## trigonal HgZnBiCl in P3m1
LAK results
remark: doubtful: it includes the strain energy of another functional's geometry
formation energy from the elements: -0.30 eV atom⁻¹

## eta-AuSn4 in Ccce
PBE results
mean atomic volume: 26.7 Å3/atom
measured: AuSn4 (Aea2): volume 24.84 Å³/atom (diffraction)

## trigonal Ge11C in P3m1
MACE-MPA-0 (machine-learned potential) results
bulk modulus B0: 68 GPa

## cubic Si in Ia-3
spline MEAM (force field) results
aggregate shear-wave velocity VS: 5.539 km s⁻¹
θD^el: 712.0 K
measured: Debye temperature 517 K (polycrystal, calorimetric, low-temperature heat capacity); Si (Fd-3m): transverse speed of sound 5.34 km/s

## hexagonal NiSe
PBE results
formation energy from the elements: -0.24 eV atom⁻¹
measured: NiSe (phase not stated): formation enthalpy -14.1 kcal/mol (298 K)

## hexagonal TaSSe in P-6m2, using the MoSSe cell parameters
optB88-vdW results
density of states within about 0.2 eV of the Fermi energy: 0.841 states/eV per atom

## Ba2ScTaO6 in P4/mmm
PBEsol results
remark: doubtful
harmonic mean of the directional hole effective masses: 1.668 m0

## rhombohedral Sc2O3 in R-3c
r²SCAN results
softest optical mode frequency at q = 0 (negative if unstable): 208.5 cm⁻¹

## cubic Cs2RuCl6 in Fm-3m, [001] axis strained uniaxially by +1.5%
TPSS results
maximum local spin moment: 1.285 μB

## LiCa2LaTi4O12 in I4/mmm, at 8 GPa
PET-OMat-S (machine-learned potential) results
mean atomic volume: 11.3 Å3/atom

## orthorhombic AlBN2 in Pmm2, 3 GPa
PBE0 results
theoretical smallest direct gap: 4.590 eV

## cubic Mg7V in Fm-3m
RPBE results
remark: not the ground state
magnetic moment: 0.35 μB per atom

## monoclinic Ga5AlN6 in Cm
HSE06@PBE results
theoretical band gap: 3.56 eV

## trigonal GaAl2N3 in P3m1, P3m1-type order, 33% pairs of dissimilar atoms
HSE06 results
theoretical smallest direct gap: 4.656 eV
measured: GaAl2N3 (alloy, P63mc): band gap 4.87 eV (film, optical transmittance and reflectance)

## orthorhombic AuAl in Pnma, using the AuGa cell parameters
PBEsol results
average nearest-neighbor distance: 2.607 Å
mean bond length between the Al site and its 8 nearest neighbours: 2.734 Å

## K2BiPb3 in R-3m
PBEsol results
formation energy from the elements: -0.24 eV atom⁻¹